First-principles data

Within PBEsol, a film, in (11-20) orientation, of ordered Cd0.5Hg0.5Te (about 9 Å thick ({110} on the underlying cubic axes)) is found to have a CBM depth below vacuum of 4.1 eV.

Within PBE, the (100) surface plane of tetragonal SrTiO3 (5.6 Å film) is found to have a CBM depth below vacuum of 2.4 eV. When SrTiO3 (perovskite, Pm-3m) is measured, the electron affinity is 4.1 eV (single crystal).

Within PBE, the (0001) surface of β-Sn3N4 [P63/m] (6.9 Å film) is found to have a CBM depth below vacuum of 5.5 eV.

An atomically thin sheet of MoSeTe [P-3m1, No. 164] (1 layer) was studied in r2SCAN (remark: doubtful), where its CBM depth below vacuum equals 3.4 eV.

Within HSE06, the (110) surface plane of chalcopyrite LiInTe2 (6.9 Å film) is found to have a CBM depth below vacuum of 3.6 eV.

Within MS2, an atomically thin sheet of germanane (GeH) [P-3m1, No. 164] (2 layers) is found to have a CBM depth below vacuum of 3.4 eV.

An atomically thin sheet of Hf2ZrS4Se2 [C2/m, No. 12] (1 layer) was studied in PBE+D3(BJ), where its CBM depth below vacuum equals 5.1 eV.

Within PBE+D3, the (11-20) surface plane of ZnGeN2 [R3m, No. 160] (9.5 Å film) is found to have a CBM depth below vacuum of 5.0 eV.

Within PBE+D3(BJ), a sheet of SnGeS4 [P2/m] (2 layers) is found to have a CBM depth below vacuum of 5.6 eV.

Within PBE, the (100) surface plane of matlockite-type BaFI (6.9 Å film) is found to have a CBM depth below vacuum of 0.9 eV.

Within r2SCAN, the (100) surface plane of ordered Zr0.5Ti0.5O2 [I-4m2, No. 119] (7.8 Å film) is found to have a CBM depth below vacuum of 3.8 eV.

Within vdW-DF-C09, the (010) surface of Si5C3 [Cm] (6.4 Å film) is found to have a CBM depth below vacuum of 4.7 eV.

Within PBE, the Cd_Al defect in a sheet of MgAl2H8 (1 in 8) (remark: doubtful) is found to have a CBM depth below vacuum of 5.7 eV.

The (001) surface plane of trirutile MgTa2O6 (9.2 Å film) was studied in PBE, where its CBM depth below vacuum equals 5.1 eV.

Within LDA, an atomically thin sheet of Zn2PI [R3m, No. 160] (1 layer) (remark: doubtful) is found to have a CBM depth below vacuum of 3.7 eV.

Within SCAN, the (11-20) surface plane of alpha-BeO (13.5 Å film) is found to have a CBM depth below vacuum of 0.9 eV. Measurements on BeO (P63mc) find an electron affinity of 1.5 eV.

Within r2SCAN+rVV10, a film, in (0001) orientation, of MgTiO3 (about 9 Å thick, with Sr for the outermost Mg) is found to have a CBM depth below vacuum of 0.4 eV.

The (001) surface of ZnWO4 [P2/c] (5.0 Å film) was studied in HSE06@PBE, where its CBM depth below vacuum equals 3.4 eV.

The (110) surface of MgO [Fm-3m] (14.9 Å film) was studied in LDA, where its CBM depth below vacuum equals 2.8 eV. Experimentally, MgO (Fm-3m) has an electron affinity of 1 eV.

Within r2SCAN, the (010) surface plane of marcasite-type OsP2 (14.7 Å film) is found to have a CBM depth below vacuum of 4.8 eV.

The (100) surface of ZnSO4 [I-4] (5.0 Å film) was studied in PBEsol, where its CBM depth below vacuum equals 4.0 eV.

Within HSE06, the (10-11) surface plane of ilmenite-type ZnTiO3 [R-3, No. 148] (8.4 Å film) is found to have a CBM depth below vacuum of 3.4 eV.

Within PBE, the (11-20) surface plane of ordered Ga0.5Al0.5As0.5Sb0.5 [R3m, No. 160] (10.6 Å film) is found to have a CBM depth below vacuum of 4.3 eV.

Within HSEsol, the (110) surface plane of tetragonal zircon BiVO4 [I41/amd, No. 141] (10.3 Å film) is found to have a CBM depth below vacuum of 4.9 eV.